DFT results

When Co4SmB4 (space group P42/n, no. 86) is calculated with r2SCAN, the bulk modulus is 207 GPa.
When orthorhombic HfMnGe (space group Pnma) is calculated with r2SCAN, the bulk modulus is 129 GPa.
We ran r2SCAN on tetragonal Rh<sub>5</sub>BeAl<sub>4</sub> (space group P4/mmm) and found that its bulk modulus is 217 GPa.
We ran r2SCAN on orthorhombic CrGe<sub>2</sub> (space group Pnma) and found that its bulk modulus is 78 GPa.
We ran r2SCAN on rhombohedral Mo<sub>2</sub>Be<sub>6</sub>C<sub>5</sub> (space group R-3m) and found that its bulk modulus is 261 GPa.
When rhombohedral ScIBr (space group R3m) is calculated with r2SCAN+rVV10, the bulk modulus is 25 GPa.
We ran r2SCAN on VCo3Be2 (space group Cmmm) and found that its bulk modulus is 201 GPa.
When tetragonal TaMoO<sub>4</sub> (space group I4<sub>1</sub>md) is calculated with r2SCAN, the bulk modulus is 232 GPa.
When LiAgSn2F10·2H2O (space group P1) is calculated with r2SCAN, the bulk modulus is 23 GPa.
We ran r2SCAN on orthorhombic Pt<sub>3</sub>HgCd<sub>2</sub> (space group Cmcm) and found that its bulk modulus is 160 GPa.
When orthorhombic Lu<sub>2</sub>RuB<sub>6</sub> (space group Pbam) is calculated with r2SCAN, the bulk modulus is 219 GPa.
When cubic Ta<sub>4</sub>As<sub>3</sub> (space group I-43d) is calculated with r2SCAN, the bulk modulus is 181 GPa.
We ran r2SCAN+U on orthorhombic ordered W<sub>0.5</sub>Mo<sub>0.5</sub>O<sub>2</sub> (space group Cmmm) and found that its bulk modulus is 234 GPa.
When monoclinic Ni<sub>3</sub>CuGe<sub>3</sub>Si (space group Pm) is calculated with PBEsol, the bulk modulus is 141 GPa.
We ran PBEsol on Cr23C6-type Ni<sub>23</sub>B<sub>6</sub> and found that its bulk modulus is 250 GPa.
We ran r2SCAN on hexagonal TiNiSn (space group P6<sub>3</sub>mc) and found that its bulk modulus is 132 GPa. As measured, TiNiSn (F-43m) has a bulk modulus of 124.9 GPa.
When tetragonal PtHg (space group P4/n) is calculated with r2SCAN, the bulk modulus is 69 GPa.
When Pd2GaAs (space group Pmn21) is calculated with r2SCAN, the bulk modulus is 134 GPa.
When rhombohedral Mg<sub>6</sub>Ti<sub>8</sub>N<sub>7</sub> (space group R-3m) is calculated with r2SCAN, the bulk modulus is 110 GPa.
We ran r2SCAN on hexagonal CrRhP (space group P-62m) and found that its bulk modulus is 185 GPa.
When triclinic CoFeC<sub>2</sub>N<sub>6</sub>H<sub>12</sub>S<sub>4</sub> (space group P1) is calculated with r2SCAN+rVV10, the bulk modulus is 20 GPa.
We ran r2SCAN+rVV10 on rhombohedral Cd<sub>17</sub>Br<sub>32</sub> (space group R-3m) and found that its bulk modulus is 23 GPa.
When tetragonal Zr<sub>10</sub>RhSnSb<sub>4</sub> (space group I422) is calculated with r2SCAN, the bulk modulus is 121 GPa.
When orthorhombic Ta<sub>3</sub>BC<sub>2</sub> (space group Pmmn) is calculated with r2SCAN, the bulk modulus is 320 GPa.